[PBEsol+D3(BJ)] Be3CdSe2Te2 (Fmm2): effective mass of electrons = 0.30 m_e
[r²SCAN+SOC] Cs2PtH2 (I4/mmm): average volume per atom = 26 Å³ per atom
[HSE06] Gd3Te2Se (P-3m1) (remark: not the ground state): bulk modulus B = 67 GPa
[PET-OMat-S (machine-learned potential)] HfTi2InC (P4/mmm): lowest zone-center optical phonon frequency (negative if imaginary) = 118.6 cm⁻¹
[HSE06] Mn2CrSn (F-43m): magnetization M = 3.3 μ_B/atom
[r²SCAN50] Ca4SnN4 (P-1), same cell size and shape as Ca4TiN4: calculated band gap Eg = 4.8 eV
[PBEsol on HSE06 bands + SOC] zinc silicon nitride (R-3m), +1% [11-20] uniaxial strain (remark: doubtful): 300 K electron mobility averaged over x, y and z = 138.4 cm²/Vs, electron mobility parallel to the applied stress at room temperature = 149.2 cm²/Vs, average electron mobility perpendicular to the stress at room temperature = 133.1 cm²/Vs
[GGA-PBEsol] ZrAgZn (P-6m2) (remark: without LO-TO splitting): top zone-centre optical mode = 196 cm⁻¹
[GGA-PBEsol] AuSn2Sb (R-3m): lattice parameter a = 4.192 angstrom, cell parameter along the c axis = 19.79 angstrom, calculated density = 9.197 g/cm3, ⟨dNN⟩ = 2.879 angstrom
[GGA-PBEsol] Sc3CoRuNi (I4/mmm): vL (polycrystal) = 5.869 km s⁻¹, speed of sound (shear waves, polycrystal) = 3.151 km s⁻¹, θD from the mean sound velocity = 422.7 K
[GW (G0W0 from r²SCAN)] In7P5As2 (R3m): calculated band gap Eg = 0.8 eV
[r²SCAN] LaNiCuGa (R3m), +3% uniaxial strain along [1-100], other dimensions held: average DOS within approximately ±0.2 eV of the Fermi level = 0.675 states/eV per atom, Fermi-surface average of vF = 3.986 10⁵ m/s, total energy per atom referenced to zero strain = 7.831 meV per atom, uniaxial stress (tension positive) = 4.229 GPa
[r²SCAN] Ir2AlSi (Fm-3m): calculated density = 13.72 g/cm3, ⟨dNN⟩ = 2.585 angstrom, lattice parameter a = 5.970 angstrom, mean distance d_avg of the 8 nearest atoms from the Ir site = 2.585 angstrom
[rSCAN] Mn2CoGa (F-43m), under biaxial strain of +3.6% in the (001) plane: magnetization M = 2.0 μ_B/atom; vs experiment: Mn2CoGa (F-43m): net moment 0.512 μB/atom (at 2 K, by magnetometry, on a single crystal)
[DD-RSH-CAM] mercuric molybdate (C2/c), under biaxial strain of +2.4% in the (100) plane: calculated band gap Eg = 4.7 eV
[GGA-PBEsol] Ca2AgAuO4 (C2/m) (remark: doubtful): average high-frequency dielectric constant = 8.361, direction-averaged n(0) = 2.892
[PBEsol+D3] CdSnSeO6 (P312): average volume per atom = 12 Å³ per atom
[HISS] CaSn2 (P-3m1): average volume per atom = 31 Å³ per atom
[r²SCAN] ordered Ti0.25Hf0.75B (Pmm2): λe-ph = 0.371, electron mean free path λ (300 K) = 6.132 nm
[LDA] Al2B5N6P (R3m), +1.5% biaxial strain in the (0001) plane: average DOS within approximately ±0.4 eV of the Fermi level = 0.027 states/eV per atom
[r²SCAN] Ag2SrSnCl6 (R3): lattice parameter a = 7.150 angstrom, cell parameter along the c axis = 18.77 angstrom, calculated density = 3.805 g/cm3, ⟨dNN⟩ = 2.716 angstrom, average distance from Ag to its 6 nearest neighbors = 2.783 angstrom
[r²SCAN] ordered Sn0.25Ge0.75 (R3m), under biaxial strain of +1% in the (0001) plane: lattice parameter a = 4.221 angstrom, cell parameter along the c axis = 20.42 angstrom, calculated density = 5.322 g/cm3, ⟨dNN⟩ = 2.520 angstrom, distance from tin to the closest atom in its first coordination shell = 2.611 angstrom, longest Sn–X distance (X = first-shell neighbor) = 2.656 angstrom
[r²SCAN] Ca2CdSbBi (Cmc21): enthalpy of formation = -0.9 eV per atom
[LDA] Bi2S2Se (R3m) (remark: doubtful: the gap is so narrow that the bands may be inverted): effective mass of electrons = 0.24 m_e